Calculated properties

crystal  space group  system  theory  theoretical smallest direct gap [eV]  lab value
SiSn(001)  Fmmm, no. 69  d_slab = 5.5 Å, hydrogen termination  HSE12s  1.366  -
half-Heusler LiMgN  -  -  LDA  2.799  LiMgN (alloy, Fm-3m): band gap 3.2 eV (photoacoustic spectroscopy)
InRhO3  Pnma  (100) surface, 10.8 Å film  HISS  2.811  -
NiO2  P63mc, no. 186  freestanding sheet, 2L  HSE06+D3  3.003  -